DFT results

formula  space group  system  functional  remark  top optical phonon [cm⁻¹]  measured
titanium trialuminide (TiAl₃)  Cmmm  -  PBEsol  without LO-TO splitting  364  -
CaCSe3  R-3c  -  MACE-MPA-0 (machine-learned potential)  doubtful: it relaxed to a cell whose proportions differ from the given one's by over 8%; without LO-TO splitting  650  -
HfMo3N4  P-6m2  -  PET-MAD-S 1.6 (machine-learned potential)  without LO-TO splitting  653  -
WRuRhAl  P4mm  -  PBEsol  without LO-TO splitting  335  -
ZrNbCN  P3m1  -  PBEsol  without LO-TO splitting  707  -
ullmannite-type PdSbS  P2₁3  -  PBEsol  without LO-TO splitting  278  -
AlTiC₂  R3̄m  -  PET-OMat-S (machine-learned potential)  without LO-TO splitting  689  -
kotulskite (palladium monotelluride)  P6₃/mmc  P = 2 GPa  PBEsol  without LO-TO splitting  193  -
rock-salt scandium antimonide  Fm3̄m  -1% (110) biaxial strain  PBEsol  without LO-TO splitting  235  -
WMoN  R3m  -  PBEsol  without LO-TO splitting  641  -
B2 MgAg  Pm3̄m  -  LDA  without LO-TO splitting  226  -
AlB2-type magnesium diboride  -  -1.6% (112̄0) biaxial strain  PET-OMat-S (machine-learned potential)  without LO-TO splitting  699  -
rock-salt zirconium carbide  -  P = 6 GPa  PBE  without LO-TO splitting  441  ZrC (Fm-3m) at ambient pressure: zone-centre TO phonon = 13 THz, or 434 cm⁻¹ (zone-centre optical mode, TO and LO not distinguished)
rutile SnO2  P42/mnm  at 6 GPa  PBEsol  without LO-TO splitting  770  SnO2 (rutile, P42/mnm) at ambient pressure: highest zone-centre phonon = 782 cm⁻¹ (single crystal, B2g)
Janus SnSSe  -  -  LDA  without LO-TO splitting  306  -
B2 LiMg  Pm3̄m  -  PBEsol  without LO-TO splitting  326  -
Mg2Si  Fm-3m  -2.25% biaxial strain in the (001) plane  SevenNet-l3i5 (machine-learned potential)  without LO-TO splitting  214  unstrained Mg2Si (Fm-3m): highest zone-centre phonon = 266.9 cm⁻¹ (300 K, infrared-active TO mode)
HfSnS₄  I4̄  -  PBEsol  without LO-TO splitting  377  -
ordered SbP₁.₅As₀.₅Al  P3m1  -  PBEsol  without LO-TO splitting  431  -
half-Heusler lithium zinc nitride  -  P = 10 GPa  LDA  without LO-TO splitting  548  -
matlockite-type SrFCl  P4/nmm  -  PBEsol  without LO-TO splitting  311  -
lithium fluoride (LiF)  -  P = 20 GPa  PET-OMAD-S (machine-learned potential)  without LO-TO splitting  429  LiF (Fm-3m) at ambient pressure: highest zone-centre phonon = 305.2 cm⁻¹
Ti₃CdC  Pm3̄m  -  PBEsol  without LO-TO splitting  673  -
TiRu₂Ta  P4/mmm  -  PET-OMat-S (machine-learned potential)  without LO-TO splitting  245  -
TiBr2  Fm-3m  -  MACE-MPA-0 (machine-learned potential)  without LO-TO splitting  131  -
W2RuPt  Pmm2  -  PBEsol  without LO-TO splitting  202  -
L12 LaPd₃  Pm3̄m  -2.4% (001) biaxial strain  r2SCAN  without LO-TO splitting  163  -
Y₃GaN₄  P4̄m2  -  PBEsol  without LO-TO splitting  602  -
Ru2Si  P-62m  -  PBEsol  without LO-TO splitting  472  -
zinc-blende beryllium sulfide  F4̄3m  under uniaxial strain of +3% in the [111] direction, other dimensions fixed  PBEsol  without LO-TO splitting  563  -
B1 calcium telluride  -  -  PBEsol  without LO-TO splitting  162  -
hcp lanthanum  P6₃/mmc  -  PET-OMat-S (machine-learned potential)  without LO-TO splitting  40  -